Simulation summary

hexagonal B2Re by revPBE+D3 → V/N 9 Å3/atom; vs experiment: volume = 9.08 Å³/atom (diffraction)
CuCd(SeO3)2 (P21/c), on the r2SCAN structure by r2SCAN with independent particles and HSE06's gap, where absorption reaches 1 per μm → calculated E_g (optical) 4.09 eV
Bi7F11O5 (C2) by PBE → heat of formation -2.0 eV atom⁻¹
In3Pd2 (P-3m1) by RPBE → a-axis lattice constant 4.675 Å, lattice constant c 5.645 Å; vs experiment: a = 4.535, c = 5.512 Å (D5_13)
NNaO2 (Imm2) by MS2 (remark: without LO-TO splitting) → highest Γ-point phonon frequency 1354 cm-1; vs experiment: highest zone-centre phonon = 1320 cm⁻¹ (ferroelectric, 298 K, A1 internal mode nu1, only TO modes listed)
Br2Hg3Se2 (C2/m) by r2SCAN0 → heat of formation -0.5 eV atom⁻¹
BaF4Mn (Cmc21) by r2SCAN+D3 → G_iso 23.4 GPa, isotropic Young's modulus 61.9 GPa, polycrystalline Poisson's ratio ν 0.323, single-crystal elastic constant C11 145 GPa, single-crystal elastic constant C12 42.1 GPa, single-crystal elastic constant C13 60.6 GPa
CCr2Ge MAX phase by revPBE → heat of formation -0.1 eV atom⁻¹
TlCuSe2 (I-42d) by PBE+D3 → V/N 26 Å3/atom; vs experiment: volume = 24.81 Å³/atom (diffraction)
VCo3 (P63/mmc) by optB88-vdW → V/N 11 Å3/atom; vs experiment: VCo3 (P6/mmm): volume = 11.21 Å³/atom (diffraction)
Co2TiGa (Fm-3m) by HSE06+D3 → Co spin moment 1.53 μB
O3Tl2 (Ia-3) by rev-vdW-DF2 → a-axis lattice constant 10.695 Å; vs experiment: a = 10.57 Å (D5_3 (bixbyite type))
Nb5Si3 (I4/mcm) by MACE-MPA-0 (a learned potential that was trained on PBE), at its own relaxed structure and not DFT's → heat of formation -0.7 eV atom⁻¹; vs experiment: formation enthalpy = -516.8 kJ/mol (powder, 298 K, direct synthesis calorimetry)
chalcopyrite CuGaTe2 (I-42d) by B3LYP → V/N 29 Å3/atom
B6ClK3O10 (R3m) by optB86b-vdW → a-axis lattice constant 10.100 Å, lattice constant c 8.832 Å; vs experiment: a = 10.075, c = 8.864 Å (296 K, diffraction)
antifluorite Mg2Si by PBE+D3 → total (electronic + ionic) dielectric constant 22; vs experiment: static permittivity = 20